When rhombohedral Ag<sub>2</sub>Cu<sub>2</sub>Al [R3m, #160] ((0001) in-plane biaxial strain of -0.8%) is calculated with PBEsol, the calculated energy band gap is 0.0 eV.
We ran r2SCAN+rVV10 on rocksalt LaTe ((110) in-plane biaxial strain of -0.75%) and found that its calculated energy band gap is 0.0 eV. Measurements on unstrained LaTe (NaCl type, Fm-3m) find a band gap of 0 eV (a metal, no gap).
We ran PBE+D3 on orthorhombic Ca<sub>2</sub>ZnBi<sub>2</sub> [Ibam, #72] and found that its calculated energy band gap is 0.0 eV.
We ran revPBE on a sheet of MoSeTe (+0.75% in-plane uniaxial strain perpendicular to the shortest lattice vector) and found that its calculated energy band gap is 1.2 eV.
We ran HSEsol on trigonal Zn<sub>3</sub>S<sub>2</sub>Te [P3m1, #156] and found that its calculated energy band gap is 1.3 eV.
We ran GW (G0W0 from PBE) on Li2ClBr [R-3m] (+1.5% shear strain between [1-100] and [0001]) and found that its calculated energy band gap is 7.3 eV.
When tetragonal Li<sub>3</sub>Pd [I4/mmm, #139] (with the lattice vectors of Li<sub>3</sub>In) is calculated with PBE, the calculated energy band gap is 0.0 eV.
We ran LDA on orthorhombic Ag<sub>5</sub>PS<sub>4</sub>Cl<sub>2</sub> [Amm2, #38] ((010) in-plane biaxial strain of -0.8%) and found that its calculated energy band gap is 1.5 eV. As measured, unstrained Ag5PS4Cl2 (Amm2) has an optical gap of 2.71 eV (at room temperature, by diffuse reflectance).
When orthorhombic YAlGe [Cmcm, #63] is calculated with vdW-DF-cx, the calculated energy band gap is 0.0 eV.
When zincblende CdSe [F-43m, #216] (-0.5% [110] uniaxial strain) is calculated with WC, the calculated energy band gap is 0.5 eV. When unstrained CdSe (zincblende, F-43m) is measured, the band gap is 1.7 eV (300 K).
When rhombohedral CuRu<sub>3</sub> [R-3m, #166] is calculated with rSCAN, the calculated energy band gap is 0.0 eV.
When rhombohedral Y<sub>4</sub>InN<sub>5</sub> [R-3m, #166] is calculated with r2SCAN, the calculated energy band gap is 1.1 eV.
We ran PBE0@PBE on tetragonal NaLaZr<sub>2</sub>O<sub>6</sub> [I-42m, #121] ((001) in-plane biaxial strain of +2%) and found that its calculated energy band gap is 6.2 eV.
When InSn [P63/mmc] (+1% biaxial strain in the (11-20) plane, other dimensions held) is calculated with PBE+D3, the calculated energy band gap is 0.0 eV. As measured, unstrained InSn (phase not stated) has a band gap of 0 eV (a metal, no gap).
We ran HSE06@PBE on orthorhombic GeO<sub>2</sub> [Ima2, #46] and found that its calculated energy band gap is 5.5 eV. As measured, GeO2 (rutile, P42/mnm) has a band gap of 4.68 eV.
When HfO2 [P42/nmc] is calculated with WC, the calculated energy band gap is 4.7 eV. Experiment gives HfO2 (phase not stated) a band gap of 5.5 eV (bulk).